Computed values

## Yb6O6SeS2 [P-31m]
LAK results
remark: 4f levels left out
computed band gap E_g: 3.41 eV

## CaMnRuGe2 [I-4m2], magnetic configuration: parallel
DFT-PBEsol results
N(E) within ~0.4 eV of E_F: 0.511 states/eV per atom
degree of spin polarisation around E_F: -9.83 %
maximum spin magnetic moment on a single atom: 2.701 Bohr magnetons

## Sr2Mg2ZnAu3Ga4 [Cm]
r2SCAN+rVV10 results
remark: doubtful
N(E) within ~0.4 eV of E_F: 0.321 states/eV per atom

## C4H8I4Sn [P-421c]
CHGNet 0.3.0+D3(BJ) (machine-learned potential) results
cell volume per atom: 18.1 Å³ per atom
measured: volume = 19.25 Å³/atom (298 K, diffraction)

## TaAg3 [Pm-3m]
DFT-r2SCAN results
crystallographic density D_x: 11.87 g/cm3
mean NN distance: 2.922 Å
a: 4.132 Å
average distance from the Ta site to its 12 nearest neighbors: 2.922 Å

## Li2SnF6 [P-31m]
DFT-PBEsol results
E_form: -2.77 eV/atom

## Ag3BrI2 [Imm2]
DFT-PBEsol results
cell volume per atom: 31.9 Å³ per atom

## In2O3 [C2/m], -1.5% equibiaxial strain in (001)
DFT-HSE06 results
computed band gap E_g: 2.19 eV
measured: unstrained In2O3 (cubic, Ia-3): band gap = 2.8 eV

## Mo4SiC2P [P-6m2]
DFT-PBEsol results
reflectivity R(λ = 589 nm): 65.94 %
real refractive index (589 nm): 2.462
real refractive index (193 nm): 2.197
absorption index k at 193 nm: 2.702

## Sr2Y2O5 [P4/mmm]
DFT-r2SCAN results
remark: doubtful
harmonic mean of the directional hole effective masses: 1.292 m0

## KMgBiBr6 [P312], P = 3 GPa
SevenNet-0 (machine-learned potential) results
cell volume per atom: 31.6 Å³ per atom

## Ru3PtGa4 [R-3m]
SevenNet-l3i5 (machine-learned potential) results
remark: without LO-TO splitting
highest phonon wavenumber at q = 0 (without LO–TO splitting): 194 cm^-1

## GdKSe2 [R-3m]
DFT-r2SCAN results
net spin moment: 1.75 μ_B/atom

## ScSiIO6 [P312]
HSE06+BSE results
optical transition energy (median): 5.747 eV

## FeNi2Al3 [P4/mmm]
TASK results
reflectivity R(λ = 589 nm): 48.85 %
real refractive index (589 nm): 2.278
absorption index k at 589 nm: 2.659
real refractive index (193 nm): 2.021
absorption index k at 193 nm: 2.032

## Zr3Fe8Zn [R3m], ISPIN = 1
DFT-r2SCAN results
N(E) within ~0.4 eV of E_F: 1.524 states/eV per atom

## wolframite-type ZnWO4, +1% equibiaxial strain in (010)
DFT-HSE06 results
computed band gap E_g: 4.49 eV

## SrCaMg4O6 [C2/m], +1.5% equibiaxial strain in (001)
DFT-PBEsol results
total energy per atom referenced to zero strain: 4.153 meV per atom
mean in-plane normal stress in the tension-positive convention: 3.897 GPa

## LuTe [P-6m2]
DFT (LDA) results
E_form: -1.17 eV/atom

## fluorite AmO2, +2.25% equibiaxial strain in (001)
LDA+U results
net spin moment: 1.67 μ_B/atom

## Pt3Fe4 [R3]
AM05 results
net spin moment: 1.75 μ_B/atom

## L10 VRh
HISS results
cell volume per atom: 13.1 Å³ per atom
measured: volume = 13.58 Å³/atom (diffraction)

## RbMg4As3 [P4/mmm]
DFT-r2SCAN results
harmonic mean of the directional hole effective masses: 0.754 m0

## InSc3O6 [Cm]
TPSS results
cell volume per atom: 12.6 Å³ per atom

## CuAgIrBr6 [R3], +2.4% (0001) biaxial strain, out-of-plane dimension fixed
r2SCAN+D3(BJ) results
net spin moment: 0.11 μ_B/atom

## Ti4IrNi3 [R-3m], +1.6% equibiaxial strain in (0001)
DFT-r2SCAN results
a: 4.329 Å
lattice constant c: 20.60 Å
crystallographic density D_x: 8.338 g/cm3
mean NN distance: 2.552 Å
minimum first-shell coordination distance d_min of Ir: 2.655 Å
first-shell Ir bond distance (max.): 2.960 Å

## NaInHfF6 [P312]
PET-OMat-S (machine-learned potential) results
Voigt–Reuss–Hill shear modulus: 7.38 GPa
Hill Young's modulus E_H: 19.77 GPa
elastic stiffness constant C11: 38.87 GPa
elastic stiffness constant C12: 23.07 GPa
elastic stiffness constant C13: 14.03 GPa
elastic stiffness constant C33: 20.25 GPa

## Ca2In [I4/mmm]
r2SCAN+rVV10 results
remark: doubtful
N(E) within ~0.2 eV of E_F: 0.610 states/eV per atom

## HfTaAg [P4/nmm]
r2SCAN-L results
remark: doubtful: it includes the strain energy of another functional's geometry
E_form: -0.03 eV/atom

## SeOI2 [Pmmn]
HSE06+D3(BJ) results
computed band gap E_g: 1.80 eV

## ScAl6GaAs8 [P3m1]
DFT-PBEsol results
computed minimum direct band gap: 1.130 eV

## TaNb11 [Immm]
DFT-r2SCAN results
cell volume per atom: 18.0 Å³ per atom